| formula | space group | system | functional | remark | result | measured |
|---|---|---|---|---|---|---|
| beta-N4Si3 | - | uniaxial strain ε = -3% along [1-100] | DFT (PBE) | without LO-TO splitting | highest Γ-point phonon frequency 1042 cm^-1 | unstrained N4Si3 (beta, P63/m): highest zone-centre phonon = 1045 cm⁻¹ (ceramic, 300 K, micro-Raman) |
| As2S2Sc2Zr | Pmmm | biaxially strained by -3% in the (010) plane | DFT (LDA) | - | density of electronic states g(E) within roughly 0.2 eV on either side of the Fermi level 0.370 states/eV per atom; strain energy 34.21 meV/atom; average in-plane stress (tensile positive) -9.869 GPa | - |
| V3Ni | Pm-3n | - | DFT (LDA) | - | density of electronic states g(E) within roughly 0.2 eV on either side of the Fermi level 1.354 states/eV per atom | - |
| BaO6SrTi2 | Cm | (001)-plane biaxial strain: +2%, cell clamped out of plane | rigid-ion Morse (force field) | doubtful | lowest ω_opt(Γ) (< 0 if imaginary) 108.0 cm^-1 | - |
| CoNi3Si8 | R-3m | uniaxial strain ε = +1% along [100] | GFN1-xTB (tight binding) | - | strain energy 0.268 meV/atom; uniaxial stress σ (positive in tension) 0.552 GPa | - |
| Hf3GeO8 | P-4m2 | on the lattice of Hf3ZrO8 | HSE06@PBE | - | calculated band gap 2.1 eV | - |
| HP3-S2Si | - | uniaxial strain ε = -3% along [100] | DFT (r2SCAN) | - | volume 22 A^3/atom | unstrained S2Si (I-42d): volume = 21.34 Å³/atom (diffraction) |
| CuGaOS | P3m1 | - | PBE+U | - | volume 16 A^3/atom | - |
| SSeSn | - | ultrathin sheet | DFT (PBEsol) | doubtful: the gap is so narrow that the bands may be crossed or inverted | calculated band gap 0.1 eV | - |
| MgZnO2 | Pmc21 | +3% uniaxial strain along [100] | DFT (PBEsol) | - | strain energy 3.870 meV/atom; uniaxial stress σ (positive in tension) 3.440 GPa | - |
| perovskite F3KNi | - | biaxially strained by +1.5% in the (001) plane | DFT (PBEsol) | not the ground state | calculated band gap 0.5 eV | unstrained F3KNi (cubic perovskite, Pm-3m): band gap = 6.2 eV (approximate value) |
| hexagonal close-packed Ir | - | under 15 GPa pressure | PET-OMat-S (machine-learned potential) | - | volume 14 A^3/atom | Ir (Fm-3m) at ambient pressure: volume = 14.15 Å³/atom (diffraction) |
| ordered GaTe0.5Se0.5 | - | ultrathin sheet, biaxial strain ε∥ = +0.5% | DFT (PBE) | - | lowest ω_opt(Γ) (< 0 if imaginary) 48.11 cm^-1 | - |
| ordered Hf0.5Zr0.5N | C2/m | uniaxial strain ε = -3% along [001] | DFT (PBE) | - | calculated band gap 0.0 eV | - |
| NbS4Se4W3 | P3m1 | - | GFN1-xTB (tight binding) | - | elastic constant C33 90.79 GPa; elastic constant C44 4.24 GPa | - |
| Tl2SbBi | P4/mmm | at 6 GPa | DFT (LDA) | doubtful | DOS at EF 0.447 states/eV per atom; ⟨vF⟩ 7.110 10⁵ m/s | - |
| AsCa2K2Sb | P4mm | - | DFT (PBE) | - | volume 37 A^3/atom | - |
| anatase-type O2Sn | - | uniaxial strain ε = -3% along [110] | DFT (PBEsol) | - | strain averaged over the two transverse directions 1.224 % | - |
| CuO | P42/mmc | - | PBE+D3(BJ) | - | B0 153 GPa | - |
| Se | Pmc2_1 | under 1.5 GPa pressure | PBE+D2 | doubtful: it includes the strain energy of another functional's geometry | enthalpy relative to the P3121 phase 94.14 meV/atom | - |
| GeSb4SnTe8 | - | ultrathin sheet, biaxial strain ε∥ = +2% | DFT (PBEsol) | doubtful: the gap is so narrow that the bands may be inverted | directionally averaged hole effective mass (harmonic mean) 0.390 m_0 | - |
| BN2Sb | Pmmn | - | rev-vdW-DF2 | - | volume 12 A^3/atom | - |
| BaSrHf2O6 | P4/mmm | +1% uniaxial strain along [010] | hybrid DFT (HSE06) | - | calculated direct band gap 5.396 eV | - |
| CoNi3B2 | Fmm2 | +3% uniaxial strain along [001] | DFT (PBE) | - | lattice constant a 4.200 Å; b 6.976 Å; lattice parameter c 7.254 Å; crystal density 8.020 g/cc; average nearest-neighbor distance 2.127 Å; shortest center-to-vertex distance in the Co coordination polyhedron 2.113 Å | - |